B2C4Ca (space group No. 5) was studied in DFT-r2SCAN, where its V/N equals 11.3 Å³/atom. NH4P4NH2I8 (space group P1) was studied in r2SCAN+D4, where its crystal density equals 3.51 g/cm³. Within DFT-r2SCAN, FFeH2O2 (space group No. 1) is found to have a crystal density of 3.40 g/cm³, a signed distance to the hull of all other phases (positive above) of 18 meV/atom and an atomization energy per atom of 4.21 eV/atom. ZnNiMn3O8 (space group Cm) was studied in DFT-PBE, where its V/N equals 10.3 Å³/atom. Nb2Os3V (space group No. 194) was studied in DFT-r2SCAN, where its V/N equals 15.6 Å³/atom. Measurements on Mn2O3 (Ia-3) find a volume of 10.45 Å³/atom (diffraction). Within r2SCAN+U+rVV10, dimanganese trioxide (space group No. 15) is found to have a V/N of 10.3 Å³/atom. strontium nickelate (space group No. 12) was studied in r2SCAN+U, where its V/N equals 11.9 Å³/atom. Within DFT-PBE, Hf4Os7Sb6 (space group No. 229) is found to have a heat of formation of -0.05 eV/atom. Within r2SCAN+U, cryolite-type sodium hexafluorochromate(III) (remark: the magnetic order is undecided) is found to have a net magnetization of 0.30 μ_B/atom. In the lab, MnO (Fm-3m) shows an ordered moment of 5 μB (for Mn, neutron diffraction). manganese monoxide (space group No. 61) was studied in DFT-HSE06, where its maximum local magnetic moment equals 4.00 μ_B, its μ_0M_s equals 0.00 T and its ferromagnetic stabilization energy relative to the lowest competing magnetic order equals -158 meV per magnetic atom. Within DFT-HSE06, lutetium oxyhydroxide (space group No. 62) is found to have a calculated VBM–CBM gap of 6.55 eV. HfN2Zn (space group No. 156) was studied in DFT-HSE06, where its net magnetization equals 0.00 μ_B/atom. Within r2SCAN+rVV10, O5UV (space group No. 28) is found to have a calculated minimum direct band gap of 0.18 eV. Within r2SCAN+U, B3O6V (space group No. 2) is found to have a net magnetization of 0.00 μ_B/atom. nitratine (NaNO3) (space group R-3c) was studied in DD-r2SCANH, where its calculated VBM–CBM gap equals 8.54 eV. Within DFT-r2SCAN, B7Ca2Si (space group No. 65) is found to have a K0 of 113 GPa.